First-principles data

[DFT (r2SCAN)] Cr5B6 [Cmmm]: B_0 = 253 GPa
[DFT (r2SCAN)] Cr3C [Pnma]: B_0 = 192 GPa
[DFT (r2SCAN)] orthorhombic ZrPd2Cu [Pmmn]: B_0 = 169 GPa
[DFT (r2SCAN)] B2 LuIr: B_0 = 160 GPa
[DFT (r2SCAN)] Ti15VSi16 [Cm]: B_0 = 157 GPa
[DFT (r2SCAN)] rhombohedral Ta14AuS2 [R-3]: B_0 = 214 GPa
[DFT (r2SCAN)] orthorhombic Y-247 [Cmmm]: B_0 = 122 GPa
[r2SCAN+rVV10] rhombohedral Sc3AsTe2 [R-3m]: B_0 = 78 GPa
[DFT (r2SCAN)] cubic Cu3SbS4 [P-43m]: B_0 = 77 GPa
[DFT (r2SCAN)] tetragonal Co3Pd2 [I4/mmm]: B_0 = 186 GPa
[r2SCAN+rVV10] orthorhombic TaMoTe4 [Pmn21]: B_0 = 48 GPa
[r2SCAN+rVV10] orthorhombic Sc5Ge2Sb2 [Cmce]: B_0 = 80 GPa
[r2SCAN+rVV10] Sc3SbS [Pnma]: B_0 = 87 GPa
[DFT (r2SCAN)] sulvanite-type copper tantalum selenide [P-43m]: B_0 = 38 GPa
[r2SCAN+rVV10] monoclinic SiTeS [P21/c]: B_0 = 18 GPa
[DFT (r2SCAN)] hexagonal ScAuSi [P-6m2]: B_0 = 125 GPa
[r2SCAN+rVV10] HgCd3Se4 [Pmn21]: B_0 = 54 GPa
[r2SCAN+rVV10] LiPrP [P4/nmm]: B_0 = 68 GPa
[DFT (r2SCAN)] ZrPd6Zn [P4/mmm]: B_0 = 176 GPa
[DFT (r2SCAN)] monoclinic Lu12OsTa3O28 [C2]: B_0 = 161 GPa
[DFT (r2SCAN)] Ca16PdSi7O32 [Cm]: B_0 = 96 GPa
[DFT (r2SCAN)] rock-salt chromium nitride [Fm-3m]: B_0 = 268 GPa; vs measured: bulk modulus = 257 GPa (powder, 300 K, synchrotron X-ray diffraction in a large-volume press)
[DFT (r2SCAN)] hexagonal MnFe6Ge6 [P6/mmm]: B_0 = 125 GPa
[r2SCAN+rVV10] V5B6 [Cmmm]: B_0 = 294 GPa
[r2SCAN+rVV10] rhombohedral ordered ZnSe0.25S0.75 [R3m]: B_0 = 78 GPa
[DFT (r2SCAN)] tetragonal Ni2Pd [I4/mmm]: B_0 = 202 GPa
[r2SCAN+rVV10] hexagonal Zr10Sn5Bi3 [P-62m]: B_0 = 111 GPa
[r2SCAN+rVV10] tetragonal Si3C [P-4m2]: B_0 = 133 GPa
[r2SCAN+rVV10] monoclinic SbS2 [C2/m]: B_0 = 32 GPa
[DFT (r2SCAN)] tetragonal ordered BeSe0.5S0.5 [P-4m2]: B_0 = 88 GPa
[DFT (r2SCAN)] orthorhombic Hf3CBi [Cmcm]: B_0 = 126 GPa
[DFT (r2SCAN)] KPt3Ga2 [P6/mmm]: B_0 = 127 GPa